[r2SCAN] ZrTiCo (Imma): theoretical density = 6.80 g cm⁻³, formation energy ΔEcp relative to the most competing phases = 62 meV/atom, cohesive energy (E_coh) = 5.24 eV/atom, DOS at the Fermi level = 0.71 per eV per atom
[r2SCAN] PbMg2O4 (Imma, orthorhombic): G-modulus = 64 GPa, Young's modulus of elasticity = 164 GPa
[AMSET (on r2SCAN's bands)] La3YO6 (R-3, rhombohedral): μe in the photodiode = 52.2 cm²/Vs, hole drift mobility in the photodiode = 2.9 cm²/Vs
[r2SCAN] TiMo7 (P4/mmm, tetragonal), (112) surface plane: work function = 4.52 eV
[r2SCAN+U with independent particles and HSE06's gap, at long wavelengths] BaSrFe4O8 (P-31m, trigonal), gap: HSE06, wavelength: 589, thickness: 200: index of refraction n(λ → ∞) at the independent-particle level = 1.95, static birefringence Δn (IPA) = 0.025
[Boltzmann equation in the hybrid HSE06] theta-Al2O3 (C2/m): relative coherence contribution to the lattice thermal conductivity at room temperature (HSE06) = 1.22 %, max/min LTC anisotropy at room temperature (DFT-HSE06 + BTE) = 1.78, smallest principal value of the HSE06 BTE lattice thermal conductivity tensor at room temperature = 27.44 W m⁻¹ K⁻¹, mean relative phonon linewidth at room temperature (HSE06) = 0.7 %, orientationally averaged κph at room temperature from the BTE with HSE06 force constants = 36.92 W m⁻¹ K⁻¹ [experiment: Al2O3 (sapphire, R-3c): thermal conductivity 0.4 W/(cm K), or 40 W/(m K) (300 K)]
[r2SCAN+U] TbVO3 (Pnma, orthorhombic): theoretical density = 7.55 g cm⁻³, formation energy ΔEcp relative to the most competing phases = -66 meV/atom
[Meep, on r2SCAN+U with the gap of HSE06] MgNi4O8 (R-3m, rhombohedral): WGP extinction ratio at λ = 193 nm = 11.2 dB, wire grid polariser transmission at 193 nm = 23 %
[Boltzmann equation in r2SCAN] InAlO3 (P63/mmc, hexagonal): r2SCAN BTE coherent share of κ_lat at room temperature = 0.96 %, κL anisotropy (max/min) at room temperature from the r²SCAN phonon BTE = 1.15, lattice contribution to the thermal conductivity along the least conducting axis at room temperature, calculated by solving the BTE with the r²SCAN functional = 26.21 W m⁻¹ K⁻¹, mean phonon Γ/ω at room temperature (r2SCAN BTE) = 1.04 %, average κL (r2SCAN, 300 K) = 28.8 W m⁻¹ K⁻¹
[r2SCANh] Li3Sb2(BO3)3 (P21/c) (remark: without LO-TO splitting): highest-frequency Γ mode without LO–TO splitting = 1433 cm⁻¹
[HSE06] CrNbO4 (C2/m, monoclinic), temperature: 300 (remark: without scattering by spins): lattice contribution to the thermal conductivity at room temperature, maximum over all directions (Boltzmann transport, HSE06) = 21.23 W m⁻¹ K⁻¹, average lattice thermal conductivity without isotope scattering at room temperature from the Boltzmann transport equation using HSE06 = 16.10 W m⁻¹ K⁻¹, phonon thermal conductivity along a at room temperature from the BTE with HSE06 force constants = 13.42 W m⁻¹ K⁻¹, lattice contribution to the thermal conductivity along b at room temperature (Boltzmann transport, HSE06 hybrid functional) = 21.23 W m⁻¹ K⁻¹, BTE-predicted c-direction phonon thermal conductivity κph at room temperature in HSE06 = 13.30 W m⁻¹ K⁻¹
[PBE0] Ca5(BO3)3F (Cm): volume = 12.7 Å³/atom [experiment: volume 12.59 Å³/atom (diffraction)]
[r2SCAN+rVV10] A15 Zr3Au (Pm-3n, cubic), (210) surface plane: work function = 3.80 eV
[isotropic Eliashberg theory in r2SCAN] Hf2Zr2N3 (C2/m, monoclinic): superconducting Tc within the isotropic approximation to Eliashberg theory = 2.0 K
[r2SCAN, with independent particles] La5PdSe4 (I4/mmm, tetragonal): extinction coefficient k of the film at 365 nm = 1.11, n_film(365 nm) = 2.19
[a thermal average over PBEsol's bands (fitted to HSE06's)] ZnAl2GeN4 (I-42m, tetragonal): conduction-band conductivity mass m*σ based on HSE06 band energies = 0.299 m_e, hole transport effective mass m*σ from HSE06 bands = 1.159 m_e